Simulation summary

Crystal	Symmetry	Method	Remark	Net magnetic moment [μB/atom]	experimental value
ScNi2B2	I4/mmm, tetragonal	r2SCAN+rVV10	the magnetic order is undecided	0.05	-
scandium orthoniobate	Cm, monoclinic	r2SCAN+U	-	0.00	-
plumbous fluoride	P6_3/mmc, hexagonal	DFT (PBE)	-	0.00	-
CuMoI4	Pmc2_1, orthorhombic	HSE06+D3	-	0.00	-
Cs2TlBF6	Fm-3m, cubic	DFT (r2SCAN)	-	0.00	-
ordered Cs0.2Rb0.4K0.4Br	C2/m, monoclinic	r2SCAN+rVV10	-	0.00	-
Yb2Ti2O7	Fd-3m	DFT (r2SCAN)	the magnetic order is undecided	0.18	-
Mn7Rh3	Amm2	DFT (r2SCAN)	-	0.42	-
LuYAu	Pnma, orthorhombic	DFT (r2SCAN)	-	0.00	-
KFePdF6	P4/nmm	r2SCAN+U	-	0.33	-
potassium metaborate	I-42d, tetragonal	DFT (PBE)	-	0.00	-
ordered Cs0.5Rb0.5Te	P-62m, hexagonal	DFT (r2SCAN)	-	0.00	-
Na8La2O7	R-3m, rhombohedral	DFT (r2SCAN)	-	0.00	-
LiRhRuI6	Fdd2	r2SCAN+rVV10	-	0.00	-
CsBaAs2P5	P2_1/m, monoclinic	r2SCAN+rVV10	-	0.00	-
RbCu3I4	P2, monoclinic	r2SCAN+rVV10	-	0.00	-
Ag5(PO4)Se	P4/nmm, tetragonal	DFT (r2SCAN)	-	0.00	-
LiNbO3-type MgTiO3	R3c	r2SCAN+rVV10	-	0.00	-
Mn6PtGa	P4/mmm, tetragonal	DFT (r2SCAN)	-	0.08	-
PbSeO4	P21/c	hybrid DFT (HSE06)	-	0.00	-
Ba2Zn3As2O2	I4/mmm, tetragonal	r2SCAN+rVV10	-	0.00	-
rubidium dititanate	C2/m, monoclinic	DFT (PBE)	-	0.00	-
Ti4CrBeTe2	I4/mcm, tetragonal	DFT (r2SCAN)	-	0.00	-
Ca4CoO5	R-3m, rhombohedral	r2SCAN+rVV10	-	0.00	-
lithium tetrathioantimonate	R3c, rhombohedral	DFT (r2SCAN)	-	0.00	-
Ni2OF2	P-3m1, trigonal	r2SCAN+rVV10	-	0.00	-
samarium(III) nitride	Fm-3m, cubic	DFT (r2SCAN)	4f moments left out	0.00	net moment 0.0175 μB/atom (roughly, with spin and orbital parts nearly cancelling)
NaYSe2	P2/m, monoclinic	DFT (r2SCAN)	-	0.00	-
Zr2CP	P6_3/mmc, hexagonal	DFT (r2SCAN)	-	0.00	-
silicon(II) chloride	R-3, rhombohedral	r2SCAN+D4	-	0.00	-
CoFeBO4	Pnma	DFT (r2SCAN)	-	0.00	-
Si2(CN2)N2	Aea2, orthorhombic	DFT (r2SCAN)	-	0.00	-